Calculated properties

Mg2CdZnS4 in I-42m | HSE06 (remark: with a line 94% as strong at 264 cm⁻¹) | ν (strongest IR line, HSE06): 341 cm-1
Ti2Cr3Si in P63/mmc | r2SCAN | bulk modulus B: 200 GPa
CaCoTi(PO4)3 in R3c | Boltzmann equation in r2SCAN+U | proportion of κ_lat due to intermode phonon tunnelling at room temperature (Boltzmann transport, r²SCAN+U): 41.06 % | average frequency-normalised phonon broadening at room temperature from r2SCAN+U Boltzmann transport calculations: 3.99 %
intermetallic Ta4Nb3 in R-3m | r2SCAN+D4, from the optical spectrum | ωp,intra: 8.07 eV
Al | r2SCAN | atomic volume: 15.9 Å^3/atom; vs measured: volume = 16.60 Å³/atom (diffraction)
ordered CuAlTe0.5S1.5 in C2 | r2SCAN | ε∞ (r2SCAN): 6.75
zirconium niobium carbide (ZrNbC2) in I4_1/amd | r2SCAN | formation energy per atom: -0.82 eV per atom
(0 0 1)-oriented intermetallic Cu2Ag3 surface in P4/nmm | r2SCAN | surface energy γ: 1.00 J/m2
In5PbSb3Te in P1 | HSE06 | calculated bandgap energy: 0.00 eV
Sb2I2F11 in C2 | r2SCAN+rVV10 | ρ: 4.56 g cm⁻³ | decomposition energy (negative if stable): 6 meV/atom | cohesive energy: 3.33 eV per atom | N(EF): 0.18 per eV per atom; vs measured: Sb2I2F11 (phase not stated): density = 3.92 g/cm³ (X-ray density, single crystal X-ray diffraction)
(02-21)-oriented intermetallic AuBi3 surface in R-3m | r2SCAN+rVV10 | surface energy γ: 0.60 J/m2
cubic antiperovskite La3AlN | r2SCAN, from the optical spectrum | ωp,intra: 3.36 eV